Within rev-vdW-DF2, B2NP in P-6m2 is found to have an elastic constant C33 of 34.58 GPa and an elastic constant C44 of 10.61 GPa. Within SevenNet-0 (machine-learned potential), Ni₂Fe in Cmcm is found to have a formation energy of -0.05 eV/atom. Ga3AlAs4 in I-42m (+0.5% biaxial strain in the (100) plane) was studied in PET-OMat-S (machine-learned potential), where its volume equals 23.9 Å³/atom. Within B3LYP, Al4PSb2As in Pmm2 (at 2 GPa) is found to have a computed smallest direct gap of 1.934 eV. Al₂CuInO₄ in P6̄m2 was studied in PBE, where its density equals 5.488 g/cm³, its mean distance to the nearest neighbour equals 1.962 Å, its lattice constant a equals 2.911 Å, its lattice constant c equals 12.22 Å and its mean distance from the Al site to its 6 nearest neighbours equals 1.939 Å. Within r2SCAN, GaSc₂Y₃N₆ in Cm is found to have a volume of 12.9 Å³/atom. Within PBE, In₂Pt₈As in P4/mmm is found to have a formation energy of -0.34 eV/atom. WMo3S8 in P-6m2 was studied in GFN1-xTB (tight binding) (remark: doubtful: it relaxed to a cell whose proportions differ from the given one's by over 8%), where its elastic constant C13 equals 12.25 GPa, its elastic constant C33 equals 82.43 GPa, its elastic constant C44 equals 7.85 GPa and its Poisson's ratio (Hill average) equals 0.291. Within PBEsol, ZnSc2GeO6 in P-6m2 is found to have a formation energy of -2.52 eV/atom. Within PET-OMat-S (machine-learned potential), Sc₄YN₅ in Immm ((001) biaxial strain, ε_∥ = +3%, ε_⊥ = 0) is found to have an energy relative to the unstrained cell of 29.65 meV/atom and a mean in-plane stress, positive in tension of 12.15 GPa. MgCaNCl in I4̄m2 was studied in r2SCAN, where its density equals 2.759 g/cm³, its mean distance to the nearest neighbour equals 2.268 Å, its lattice constant a equals 5.112 Å, its lattice constant c equals 10.49 Å and its mean distance from the Cl site to its 4 nearest neighbours equals 2.600 Å. barium iron tantalate (Ba₂FeTaO₆) in P4/mmm (biaxial ε_∥ = -2%, (001) plane) was studied in PET-OMat-S (machine-learned potential) (remark: not the ground state), where its volume equals 13.6 Å³/atom. Experimentally, TaIrTe4 (Pmn21) has a = 3.8, b = 12.47, c = 13.24 Å (single crystal, single-crystal X-ray diffraction, on the paper's own axes). Within r2SCAN+D3(BJ), Td-tantalum iridium telluride (biaxial ε_∥ = -1%, (001) plane) is found to have a lattice constant a of 3.745 Å, a lattice constant b of 12.42 Å, a lattice constant c of 13.57 Å, a density of 9.293 g/cm³, a mean distance to the nearest neighbour of 2.689 Å and a shortest distance from Te to its first shell of neighbours of 2.647 Å. Within r2SCAN, Sc3In2N5 in R-3m is found to have a lowest optical phonon at the zone centre (negative if imaginary) of 85.72 cm⁻¹. SnPbSeTe in P4/mmm was studied in PBE, where its lattice constant a equals 4.471 Å, its lattice constant c equals 6.315 Å, its density equals 7.003 g/cm³, its mean distance to the nearest neighbour equals 3.157 Å, its shortest distance from Pb to its first shell of neighbours equals 3.157 Å and its longest distance from Pb to its first shell of neighbours equals 3.162 Å. Within r2SCAN, Sn₂Cu₃Ag₃ in P6̄m2 is found to have a formation energy of 0.11 eV/atom. In experiments on AgLi (Pm-3m), the volume is 15.90 Å³/atom (diffraction). AgLi in R3̄m was studied in vdW-DF-cx, where its volume equals 15.9 Å³/atom. Mo₂Re₂TaP₅ in Amm2 (external pressure of 2.5 GPa) was studied in PBE, where its longest distance from Ta to its first shell of neighbours equals 2.491 Å and its change in volume equals -1.105 %. As measured, GaSb (phase not stated) has a bulk modulus of 56.4 GPa (298 K, cubic, from single-crystal elastic constants). Within MACE-MPA-0+D3(BJ) (machine-learned potential), wurtzite gallium antimonide is found to have a bulk modulus of 56 GPa. An ultrathin sheet of Sn₃GeSSe₇ (+2% in-plane biaxial strain) was studied in PBE+D3(BJ) (remark: doubtful), where its electron affinity equals 5.65 eV. magnesium silicon nitride (MgSiN₂) in P6̄m2 was studied in PET-MAD-S 1.6 (machine-learned potential), where its formation energy equals 0.36 eV/atom. ZrHfN₂ in P4/mmm (uniaxial [110] strain of -1.5%, laterally clamped) was studied in SevenNet-l3i5 (machine-learned potential), where its energy relative to the unstrained cell equals 4.325 meV/atom and its uniaxial stress, positive in tension equals -7.931 GPa. HgMg₅S₃Te₃ in P3m1 was studied in PET-MAD-S 1.6 (machine-learned potential), where its bulk modulus equals 44 GPa. Ta3NbO10 in Amm2 (-1.2% biaxial strain in the (001) plane) was studied in PBEsol, where its volume equals 17.0 Å³/atom.